Simulation summary

crystal & symmetry & system & theory & result & experiment \\
\hline
K2LiCoCl6 & C2/m & - & HSE06 & calculated minimum direct band gap 3.55 eV & - \\
Te$_{11}$Cl$_{2}$ & C2, No. 5 & - & r2SCAN+D4 & net magnetic moment μ 0.00 μ_B/atom & - \\
ZnOs$_{2}$Ti$_{6}$ & I4/mmm, No. 139 & - & r2SCAN+rVV10 & formation energy -0.41 eV/atom & - \\
NaB2AsO6 & P-31c & - & r2SCAN & formation energy -2.08 eV/atom & - \\
ThTe3 & P21/m & - & r2SCAN+rVV10 & mass density 7.15 g cm⁻³; formation energy ΔE$_{cp}$ relative to the most competing phases -24 meV atom⁻¹; atomization energy per atom 4.61 eV/atom & density 7.4 g/cm³ (ZrSe3 type, monoclinic, measured density, direct density measurement) \\
Rh$_{7}$Sc$_{8}$ & Pm-3m, No. 221 & - & PBE & average volume per atom 17.9 A^3/atom & - \\
VSeCl & I4$_{1}$md, No. 109 & - & r2SCAN & max. atomic moment 1.86 μB; magnetization 0.35 T; energy of the lowest non-ferromagnetic order relative to the ferromagnetic state 11 meV per magnetic atom & - \\
tetragonal SrHfO3 & I4/mcm & - & PBE & net magnetic moment μ 0.00 μ_B/atom & - \\
Ni$_{12}$SrB$_{6}$ & R-3m, No. 166 & - & r2SCAN & average volume per atom 10.1 A^3/atom & volume 10.42 Å³/atom (diffraction) \\
ZnLuCsO$_{3}$ & Cmcm, No. 63 & - & r2SCAN+rVV10 & formation energy -2.46 eV/atom & - \\
NiPoI$_{6}$ & R3, No. 146 & - & r2SCAN+rVV10 & mass density 5.64 g cm⁻³; formation energy ΔE$_{cp}$ relative to the most competing phases 7 meV atom⁻¹; atomization energy per atom 2.27 eV/atom & - \\
CaLi$_{2}$SiO$_{4}$ & I-42m, No. 121 & - & r2SCAN & average volume per atom 10.2 A^3/atom & volume 10.33 Å³/atom (diffraction) \\
Li2AgF4 & C2/c & - & r2SCAN & max. atomic moment 0.57 μB; magnetization 0.00 T; energy of the lowest non-ferromagnetic order relative to the ferromagnetic state -5 meV per magnetic atom & - \\
YbSO4 & P6422 & - & PBE & formation energy -2.07 eV/atom & - \\
Ti3Fe4Pd2Ga3 & P-3m1 & double counting: fixed, kelvin: 600 & PBEsol+DMFT at 600 K with a fixed double counting & magnetic-ion share of the DMFT DOS at the gap edge where that share is smaller (0 if gapless or if a wide band sets the gap) 0.0 % & - \\
Tl4HgSeS2 & Cc & - & r2SCAN+rVV10 & formation energy -0.34 eV/atom & - \\
La5Bi3Br & P63/mcm & - & PBE & formation energy -1.09 eV/atom & - \\
silver manganese fluoride AgMnF₄ & P1̄ & - & PBE & mass density 4.21 g cm⁻³; formation energy ΔE$_{cp}$ relative to the most competing phases 22 meV atom⁻¹; atomization energy per atom 3.80 eV/atom & - \\
Bi$_{2}$NiY & P4/nmm, No. 129 & - & r2SCAN & formation energy -0.50 eV/atom & - \\
CsMg3CdBi3 & Pmm2 & - & r2SCAN+rVV10 & average volume per atom 33.1 A^3/atom & - \\
FeLi$_{5}$N$_{2}$ & Immm, No. 71 & - & r2SCAN & mass density 2.24 g cm⁻³; atomization energy per atom 3.21 eV/atom & - \\
ScMnF$_{6}$ & C2/c, No. 15 & - & r2SCAN+U & average volume per atom 18.7 A^3/atom & - \\
La$_{3}$NF$_{6}$ & Imm2, No. 44 & - & r2SCAN & mass density 5.75 g cm⁻³; formation energy ΔE$_{cp}$ relative to the most competing phases 77 meV atom⁻¹; atomization energy per atom 6.08 eV/atom & - \\
Ba5PdGaPb & Fmmm & - & r2SCAN & formation energy -0.54 eV/atom & - \\